Calculated properties

Compound	Symmetry	System	observed	Functional	Remark	V/N [A^3/atom]
IrPtGe2	No. 26	-	-	DFT (PBE)	-	16.4
SnGe4Pb	No. 5	-	-	DFT (PBEsol)	-	23.5
ordered Mg0.5Zn0.5O	No. 65	+0.8% (001) biaxial strain	-	rigid-ion Morse (force field)	-	12.5
AlOF	Pmmn	-	-	PBE+D3(BJ)	-	10.1
ordered Sr0.5Ca0.5O	No. 166	-	-	DFT-LDA	-	14.7
AlBN2	No. 187	-	-	PBE+D3	-	12.5
TiSiO4	No. 3	+2% (010) biaxial strain	-	MACE-MPA-0 (machine-learned potential)	-	16.7
Pb5C3Ge2	No. 160	-	-	DFT-LDA	-	22.6
MgZn5O6	No. 156	-1% axial strain in the [1-100] direction	-	DFT (PBEsol)	-	11.8
Li2HSeCl	No. 74	-	-	DFT (PBEsol)	-	19.5
FeCoPtNi5	P4/mmm	-2.4% uniaxial strain along [110]	-	PET-OMat-S (machine-learned potential)	-	11.4
BaMoO2S	No. 123	-	-	DFT (PBEsol)	-	15.9
Sn2GeC	No. 115	-1% (001) biaxial strain	-	PET-OMat-S (machine-learned potential)	-	22.5
orthorhombic Ba2LaCu3O7	-	-	-	DFT (PBEsol)	-	13.6
PbSrTa2O6	No. 123	+0.75% (110) biaxial strain	-	r2SCAN meta-GGA	-	13.3
Ge2Sn5C5	No. 156	P = 1 GPa	-	DFT (PBEsol)	-	16.7
AuCuSn2	P-6m2	-0.8% biaxial strain in the (0001) plane	-	DFT (PBE)	-	21.3
Pd	-	-	volume = 14.75 Å³/atom (diffraction)	DFT (PBE)	-	15.3
Ti7C3N4	No. 107	P = 4.5 GPa	-	LAK	-	9.9
ordered CuGa0.5Al0.5O2	No. 164	-1.2% (0001) biaxial strain	-	SevenNet-l3i5 (machine-learned potential)	-	10.6
Hf2InC MAX phase	-	+1.2% axial strain in the [1-100] direction	-	DFT (PBE)	-	18.0
Tl3GeF7	No. 127	-0.8% (001) biaxial strain	-	r2SCAN meta-GGA	-	16.9
K3MnTi7O17	No. 8	-	-	PBE+U	-	13.2
MnBC	P-6m2	-	-	DFT (PBE)	-	8.2
ScInGa2O6	P-3m1	+2% biaxial strain in the (0001) plane	-	PET-MAD-S 1.6 (machine-learned potential)	-	11.5
InGaSeTe	P-6m2	+0.5% biaxial strain in the (0001) plane	-	PET-OMat-S+D3(BJ) (machine-learned potential)	-	29.9
CoAgNi	No. 156	-	-	DFT (PBEsol)	doubtful	12.7
CoSi	No. 59	-	-	r2SCAN meta-GGA	-	10.9
NiFe	No. 12	+0.8% axial strain in the [001] direction	unstrained NiFe (P4/mmm): volume = 11.49 Å³/atom (diffraction)	PET-OMat-S (machine-learned potential)	-	11.3
LiPt7	No. 225	-	volume = 14.41 Å³/atom (diffraction)	DFT (PBE)	-	15.1
SnSSe	No. 156	ordered, space group P3m1, 40% unlike pairs	-	r2SCAN+D3(BJ)	-	24.6
MoFeCo	No. 63	-	-	DFT (PBE)	-	12.1